DFT results

## (010) orthorhombic Ti$_{2}$N$_{2}$O surface (space group Cmc2$_{1}$), 9.0 Å film
DFT (PBEsol) results
electron affinity χ: 2.65 eV

## (010) monoclinic SnGeSeTe surface (space group Cm), 8.4 Å film
DFT (PBE) results
electron affinity χ: 3.96 eV

## Pb5Se4Te (space group C2/m), (110) surface, 8.2 Å film
DFT (PBEsol) results
electron affinity χ: 3.75 eV

## MgSnSTe (space group R3m), (11-20) surface, 18.3 Å film
DFT-LDA results
electron affinity χ: 3.97 eV

## (110) tetragonal Pb$_{2}$SSe surface (space group P4/mmm), 9.0 Å film
HSEsol results
electron affinity χ: 3.63 eV

## PtS2 (space group P-3m1), sheet, 2 layers
HSE06 hybrid DFT results
electron affinity χ: 4.59 eV

## (110) tetragonal SnPb$_{2}$S$_{3}$ surface (space group I4/mmm), 11.9 Å film
DFT (PBE) results
electron affinity χ: 3.18 eV

## Ga2AlN3 (space group Imm2), (010) surface, 9.5 Å film
DFT (PBE) results
electron affinity χ: 3.90 eV

## ZrTiO4, (001) film, about 8 Å thick ({001} on the underlying tetragonal axes)
TPSS results
electron affinity χ: 3.62 eV

## (11-20) trigonal In$_{2}$GaAs$_{2}$Sb surface (space group P3m1), 4.3 Å film
DFT (PBEsol) results
electron affinity χ: 3.73 eV

## (100) tetragonal KLaTi$_{2}$O$_{6}$ surface (space group I-42m), 11.1 Å film
DFT (PBE) results
electron affinity χ: 3.57 eV

## tetragonal ZnI$_{2}$ (zinc(II) iodide) (space group P4$_{2}$/nmc), nanosheet, 2 layers
SCAN results
electron affinity χ: 3.22 eV

## orthorhombic germanium(II) sulfide, nanosheet, 1 layer
HSE06@PBE results
electron affinity χ: 3.05 eV
lab value: GeS (Pnma): electron affinity 4.11 eV (photoemission ionisation energy minus band gap)

## akimotoite (MgSiO3) (space group R-3), (0001) surface, 13.7 Å film
DFT (PBEsol) results
electron affinity χ: 0.98 eV

## Li2PdO2 (space group Immm), (010) surface, 5.7 Å film
DFT (PBE) results
electron affinity χ: 3.13 eV

## WS$_{2}$ (tungsten(IV) sulfide), Mo at the W position in a sheet, 1 in 12
DFT (PBE) results
electron affinity χ: 3.99 eV

## (110) 3C-carborundum surface (space group F-43m), 9.3 Å film, hydrogen-capped
DFT (PBEsol) results
electron affinity χ: 3.02 eV

## (010) monoclinic caustic soda surface, 8.4 Å film
r2SCAN meta-GGA results
electron affinity χ: 1.19 eV

## monoclinic TiSn$_{2}$S$_{6}$ (space group C2/m), nanosheet, 1 layer
DFT-LDA results
electron affinity χ: 6.03 eV

## rhombohedral NaLaO$_{2}$ (sodium lanthanum oxide) (space group R-3m), (11-20) facet, 5.4 Å film
DFT (PBE) results
electron affinity χ: 1.59 eV

## (100) t-hafnium(IV) oxide surface, 7.1 Å film
DFT-LDA results
electron affinity χ: 2.50 eV
lab value: HfO2 (phase not stated): electron affinity 2.7 eV

## (100) orthorhombic InGaP$_{2}$ surface (space group Pmn2$_{1}$), 4.0 Å film
DFT (PBE) results
electron affinity χ: 3.68 eV

## (010) orthorhombic RbYCdAs$_{2}$ surface (space group Cmc2$_{1}$), 15.0 Å film
PBE0@PBE results
electron affinity χ: 2.54 eV

## (100) orthorhombic Sc$_{2}$AlN$_{3}$ surface (space group Cmc2$_{1}$), 5.3 Å film
DFT (PBE) results
electron affinity χ: 1.35 eV

## InAs (indium monoarsenide), thin film exposing the (110) face, about 9 Å thick, with Sb for the outermost As
PBE+D3(BJ) results
electron affinity χ: 3.77 eV

## orthorhombic HfTiO$_{4}$ (hafnium titanate) (space group P2$_{1}$2$_{1}$2), (010) facet, 7.6 Å film
revPBE results
electron affinity χ: 3.52 eV

## (001) monoclinic Al$_{2}$Si$_{2}$O$_{7}$ surface (space group C2/c), 13.2 Å film
DFT (PBE) results
electron affinity χ: 1.83 eV

## (11-20) rhombohedral germanium(II) telluride surface, 6.2 Å film
HSE06@PBE results
electron affinity χ: 4.15 eV
lab value: GeTe (R3m): electron affinity 4.2 eV (2e+20 carriers per cm³, from Al-Al2O3-GeTe junction, tunnelling)

## (100) orthorhombic MgFeF$_{4}$ surface (space group Cmmm), 13.3 Å film
DFT (PBEsol) results
electron affinity χ: 5.41 eV

## (110) zinc blende gallium mononitride surface, 6.4 Å film
DFT (PBEsol) results
electron affinity χ: 4.20 eV
lab value: GaN (P63mc): electron affinity 4.1 eV (n-type)

## C (space group R-3), (10-11) surface, 4.0 Å film, hydrogen-capped
DFT (PBE) results
electron affinity χ: 0.49 eV

## (11-20) trigonal GaAl$_{2}$PAs$_{2}$ surface (space group P3m1), 4.0 Å film
DFT (PBE) results
electron affinity χ: 3.61 eV